r2SCAN meta-GGA run on Pt6ZnAl (P4/mmm), (112) surface (remark: on (112), O next to Al, H to Pt) finished: kinetic barrier to dissociation of surface-bound H2O with the r2SCAN meta-GGA = 0.49 eV, r2SCAN transition-state energy for H2O dissociation = -0.08 eV, energy of dissociatively adsorbed H2O with adjacent fragments, using the r²SCAN functional = -0.79 eV
r2SCAN meta-GGA run on Co2Ni5In (I4/mmm) finished: shear modulus μ = 83 GPa, tensile modulus = 216 GPa
r²SCAN+D4 run on ScTe2 (P-3m1) finished: volume per atom = 30.5 A^3/atom
r2SCAN meta-GGA run on YbPtInGa (Pnma) finished: volume per atom = 20.3 A^3/atom
r2SCAN meta-GGA run on Nb2CoAl3 (P63/mmc) (remark: the magnetic order is undecided) finished: highest magnetic moment on any atom = 1.01 μ_B, μ_0M_s = 0.00 T, abs((N_↑ − N_↓)/(N_↑ + N_↓)) at EF = 0.00 %, FM stabilisation energy against the most favourable competing order = -2 meV per magnetic atom
r²SCAN+D4 run on HfTiTe (P4/nmm) finished: shear modulus μ = 35 GPa, tensile modulus = 85 GPa
r²SCAN+rVV10 run on RbThSnP3 (Cmcm) finished: volume per atom = 30.0 A^3/atom
r²SCAN+rVV10 run on Cs8(SH)4(SeH)3F (Pm), (11-1) surface finished: E_surf = 0.27 J m-2
r2SCAN meta-GGA run on Y2MgCu2 (P4/mbm), (111) surface finished: work function φ = 3.33 eV
HSE06 hybrid DFT run on LiBO2 (P3121) finished: computed band gap = 9.55 eV; vs experiment: LiBO2 (P21/c): optical gap 7.56 eV (vacuum-UV transmission cutoff)
HSE06 hybrid DFT run on CuMn15Se15At (Cm) finished: crystal density = 4.54 g/cm3, energy above the lowest-energy combination of other phases = 27 meV/atom
DFT (PBEsol) run on orthorhombic InS (Pnnm) finished: total magnetic moment per atom = 0.00 Bohr magnetons per atom